Computed values

formula & symmetry & case & theory & remark & result & expt. \\
\hline
BAlP$_{2}$ & P$\bar{4}$m2, tetragonal & - & GGA-PBE & - & theoretical density 2.586 g/cm³; ⟨d$_{NN}$⟩ 2.126 angstrom; unit-cell edge length a 3.497 angstrom; length of lattice vector c 5.238 angstrom; ⟨d⟩ from the P site to its 4 NNs 2.192 angstrom & - \\
W$_{3}$TiS$_{7}$Se & P3m1, trigonal & - & rev-vdW-DF2 & - & theoretical density 6.758 g/cm³; ⟨d$_{NN}$⟩ 2.430 angstrom; unit-cell edge length a 3.219 angstrom; length of lattice vector c 24.72 angstrom; ⟨d⟩ from the Ti site to its 6 NNs 2.409 angstrom & - \\
MgCd$_{3}$S$_{2}$Te$_{2}$ & P3m1, trigonal & - & GGA-PBE & - & theoretical density 4.692 g/cm³; ⟨d$_{NN}$⟩ 2.633 angstrom; unit-cell edge length a 4.401 angstrom; length of lattice vector c 14.37 angstrom; ⟨d⟩ from the Cd site to its 4 NNs 2.747 angstrom & - \\
CoPtCu$_{6}$ & P$\bar{6}$m2, hexagonal & - & GGA-PBE & - & theoretical density 10.66 g/cm³; ⟨d$_{NN}$⟩ 2.566 angstrom; unit-cell edge length a 5.201 angstrom; length of lattice vector c 4.225 angstrom; ⟨d⟩ from the Co site to its 12 NNs 2.592 angstrom & - \\
NbMoO$_{5}$ & Amm2, orthorhombic & - & GGA-PBE & - & theoretical density 4.638 g/cm³; ⟨d$_{NN}$⟩ 1.906 angstrom; unit-cell edge length a 3.822 angstrom; unit cell dimension b 3.851 angstrom; length of lattice vector c 13.08 angstrom; ⟨d⟩ from the Nb site to its 6 NNs 2.051 angstrom & - \\
GeSi4C5 & I-4 & - & GGA-PBEsol & - & theoretical density 3.827 g/cm³; ⟨d$_{NN}$⟩ 1.894 angstrom; unit-cell edge length a 6.952 angstrom; length of lattice vector c 4.399 angstrom; ⟨d⟩ from the Ge site to its 4 NNs 1.972 angstrom & - \\
Pb3CGe2 & P3m1 & - & GGA-PBE & - & theoretical density 7.519 g/cm³; ⟨d$_{NN}$⟩ 2.556 angstrom; unit-cell edge length a 4.291 angstrom; length of lattice vector c 10.79 angstrom; mean first-shell distance at the Pb site 2.633 angstrom & - \\
CdMg4S5 & P3m1 & - & GGA-PBEsol & - & theoretical density 2.674 g/cm³; ⟨d$_{NN}$⟩ 2.455 angstrom; unit-cell edge length a 4.047 angstrom; length of lattice vector c 32.40 angstrom; ⟨d⟩ from the Mg site to its 4 NNs 2.451 angstrom & - \\
Mn$_{2}$CoPd & P$\bar{6}$m2, hexagonal & - & GGA-PBE & not the ground state & theoretical density 8.213 g/cm³; ⟨d$_{NN}$⟩ 2.559 angstrom; unit-cell edge length a 2.794 angstrom; length of lattice vector c 8.229 angstrom; ⟨d⟩ from the Mn site to its 12 NNs 2.705 angstrom & - \\
Pb$_{2}$SiC & P$\bar{6}$m2, hexagonal & - & rev-vdW-DF2 & - & theoretical density 6.881 g/cm³; ⟨d$_{NN}$⟩ 2.466 angstrom; unit-cell edge length a 4.271 angstrom; length of lattice vector c 6.943 angstrom; ⟨d⟩ from the Pb site to its 3 NNs 2.466 angstrom & - \\
B2 RuAl & Pm-3m & +1% biaxial strain in the (001) plane & GGA-PBEsol & - & theoretical density 7.982 g/cm³; ⟨d$_{NN}$⟩ 2.587 angstrom; minimum first-shell distance around Al 2.587 angstrom; distance from Al to its farthest first-shell neighbor 2.587 angstrom; lattice strain Δd/d$_{0}$ of the (001) planes -0.962 % & unstrained RuAl (CsCl type (B2), Pm-3m): density = 7.87 g/cm³ (theoretical density) \\
Zn3SeTe2 & C2/m & - & r²SCAN & - & theoretical density 6.638 g/cm³; ⟨d$_{NN}$⟩ 2.671 angstrom; unit-cell edge length a 20.54 angstrom; unit cell dimension b 3.911 angstrom; length of lattice vector c 6.971 angstrom; angle between the a and c axes of the conventional cell 108.6 degrees & - \\
Al$_{3}$P$_{2}$As & C222$_{1}$, orthorhombic & - & GGA-PBEsol & - & theoretical density 2.838 g/cm³; ⟨d$_{NN}$⟩ 2.385 angstrom; unit-cell edge length a 5.540 angstrom; unit cell dimension b 16.61 angstrom; length of lattice vector c 5.540 angstrom & - \\
GaAs & P63/mmc & - & GGA-PBEsol & - & theoretical density 6.328 g/cm³; ⟨d$_{NN}$⟩ 2.669 angstrom; unit-cell edge length a 3.710 angstrom; length of lattice vector c 6.368 angstrom; shortest Ga–X distance (X any atom) 2.669 angstrom & GaAs (F-43m): density = 5.34 g/cm³ (single crystal) \\
LuPb2AsO6 & P4/mmm & - & r²SCAN & - & theoretical density 9.344 g/cm³; ⟨d$_{NN}$⟩ 2.117 angstrom; unit-cell edge length a 4.158 angstrom; length of lattice vector c 7.814 angstrom; ⟨d⟩ from the As site to its 2 NNs 1.708 angstrom & - \\
HAlO2 & Pnnm & - & GGA-PBEsol & - & theoretical density 3.593 g/cm³; ⟨d$_{NN}$⟩ 1.387 angstrom; unit-cell edge length a 4.161 angstrom; unit cell dimension b 4.693 angstrom; length of lattice vector c 2.840 angstrom; shortest Al–X distance (X any atom) 1.914 angstrom & HAlO2 (phase not stated): density = 3.03 g/cm³ \\
Ag$_{4}$GaAl$_{7}$ & R3m, rhombohedral & - & GGA-PBEsol & - & theoretical density 5.222 g/cm³; ⟨d$_{NN}$⟩ 2.610 angstrom; unit-cell edge length a 4.266 angstrom; length of lattice vector c 41.78 angstrom; ⟨d⟩ from the Ag site to its 8 NNs 2.612 angstrom & - \\
silver tantalate & R$\bar{3}$c, rhombohedral & - & r²SCAN & - & theoretical density 9.235 g/cm³; ⟨d$_{NN}$⟩ 2.080 angstrom; unit-cell edge length a 5.522 angstrom; length of lattice vector c 13.76 angstrom; ⟨d⟩ from the Ag site to its 6 NNs 2.626 angstrom & AgTaO3 (perovskite type): density = 9.244 g/cm³ (X-ray cell volume) \\
ZrCr$_{2}$MoN$_{4}$ & P3m1, trigonal & P3m1-ordered, unlike-pair fraction 6% & GGA-PBEsol & doubtful: the run may have ended in a false, metastable or unconverged electronic or spin state & theoretical density 7.722 g/cm³; ⟨d$_{NN}$⟩ 2.080 angstrom; unit-cell edge length a 2.810 angstrom; length of lattice vector c 21.83 angstrom & - \\
SrCeAlO$_{4}$ & I4mm, tetragonal & - & GGA-PBEsol & - & theoretical density 6.208 g/cm³; ⟨d$_{NN}$⟩ 2.055 angstrom; unit-cell edge length a 3.717 angstrom; length of lattice vector c 12.34 angstrom; ⟨d⟩ from the Ce site to its 9 NNs 2.555 angstrom & - \\
CdNi$_{2}$SiO$_{6}$ & P$\bar{3}$m1, trigonal & - & GGA-PBEsol & - & theoretical density 5.825 g/cm³; ⟨d$_{NN}$⟩ 1.883 angstrom; unit-cell edge length a 3.295 angstrom; length of lattice vector c 10.73 angstrom; ⟨d⟩ from the Ni site to its 5 NNs 1.878 angstrom & - \\
La$_{3}$Au$_{3}$As$_{4}$ & I$\bar{4}$3d, cubic & - & r²SCAN & - & theoretical density 9.133 g/cm³; ⟨d$_{NN}$⟩ 2.825 angstrom; unit-cell edge length a 9.833 angstrom; ⟨d⟩ from the Au site to its 8 NNs 2.878 angstrom & - \\
PbGa4 & P4/nbm & - & GGA-PBEsol & - & theoretical density 7.561 g/cm³; ⟨d$_{NN}$⟩ 2.793 angstrom; ⟨d⟩ from the Pb site to its 8 NNs 3.146 angstrom & - \\
BaMgGe & P4/nmm, tetragonal & - & GGA-PBE & - & theoretical density 4.457 g/cm³; ⟨d$_{NN}$⟩ 3.067 angstrom; unit-cell edge length a 4.689 angstrom; length of lattice vector c 7.937 angstrom; ⟨d⟩ from the Mg site to its 4 NNs 2.865 angstrom & density = 4.54 g/cm³ (anti-PbFCl type, directly measured density), a = 4.64, c = 7.92 Å (diffraction) \\